Simulation summary

[hybrid DFT (HSE06)] Sn2Eu (P-3m1) (remark: doubtful: it relaxed to a cell whose proportions differ from the given one's by over 8%): V/N = 32 Å3/atom
[DFT (r2SCAN)] Rb2MoH4Br2 (I4/mmm): V/N = 23 Å3/atom
[HSE06+D3] germanium monohydride (R-3m) (remark: doubtful: it relaxed to a cell whose proportions differ from the given one's by over 8%): V/N = 18 Å3/atom
[DFT (r2SCAN)] InCuAu4 (P3m1): V/N = 17 Å3/atom
[DFT-LDA] PdAl2 (Fm-3m): V/N = 17 Å3/atom
[MACE-MPA-0 (machine-learned potential)] TaHfB4 (Immm): V/N = 10 Å3/atom
[TPSS] CsY2TlSe4 (P-6m2), +1% uniaxial strain along [0001]: V/N = 31 Å3/atom
[hybrid DFT (HSE06)] chalcopyrite cadmium tin diarsenide, +3% uniaxial strain along [110]: V/N = 29 Å3/atom
[HSE06+D3(BJ)] Hf3S3Se2Te (R3): V/N = 23 Å3/atom
[SCAN+rVV10] ZrPtSSe3 (P3m1), +1.5% biaxial strain in the (0001) plane: V/N = 23 Å3/atom
[DFT (PBEsol)] CaSiTeO6 (P-6c2): V/N = 12 Å3/atom
[DFT (r2SCAN)] Al3GaAs2PSb (Cm): V/N = 24 Å3/atom
[DFT (r2SCAN)] B19 PdTi (Pmma): V/N = 15 Å3/atom [experimental value: PdTi (Pm-3m): volume 16.08 Å³/atom (diffraction)]
[rVV10] ordered CrSe0.25S1.75 (Cm): V/N = 17 Å3/atom
[SevenNet-0 (machine-learned potential)] Al2NaKSi2 (P4mm): V/N = 24 Å3/atom
[BEEF-vdW] Rh2MgYGe2 (P-3m1): V/N = 18 Å3/atom
[DFT (r2SCAN)] In4BAs4Sb (R3m): V/N = 27 Å3/atom
[rVV10] LiS8 (P-1): V/N = 22 Å3/atom
[r2SCAN+SOC] CuBa2S3 (Immm): V/N = 27 Å3/atom
[HSE12] zirconium monogermanide (Cmcm): V/N = 18 Å3/atom
[vdW-DF2] CsRbAg2S2 (P4mm): V/N = 30 Å3/atom
[GFN1-xTB (tight binding)] beta-Cu2HgI4 (I-42m), +1.5% uniaxial strain along [001]: V/N = 34 Å3/atom [experimental value: unstrained Cu2HgI4 (I-42m): volume 32.45 Å³/atom (diffraction)]
[DFT (PBEsol)] ZrNb (Pm-3m): V/N = 19 Å3/atom
[vdW-DF2] 3R-molybdenum(IV) selenide: V/N = 24 Å3/atom
[PET-OMat-S (machine-learned potential)] PdRb2Te2 (Immm): V/N = 36 Å3/atom
[hybrid DFT (HSE06)] NiFeSi8 (Cmmm): V/N = 14 Å3/atom
[WC] Mg5AgLa (P4/mmm): V/N = 25 Å3/atom
[BEEF-vdW] PtRh2Sc (P4/mmm): V/N = 16 Å3/atom
[PET-OMAD-S (machine-learned potential)] SrCaF4 (P4/mmm), 1 + 1 superlattice: V/N = 15 Å3/atom
[revPBE0+SOC] cesium hexafluorotitanate(IV) (P-3m1): V/N = 21 Å3/atom [experimental value: volume 18.59 Å³/atom (295 K, diffraction)]
[DFT (PBEsol)] Co2Mo (Immm), +3% biaxial strain in the (001) plane: V/N = 12 Å3/atom
[MACE-MPA-0+D3(BJ) (machine-learned potential)] In2AgLiSeS3 (P1): V/N = 24 Å3/atom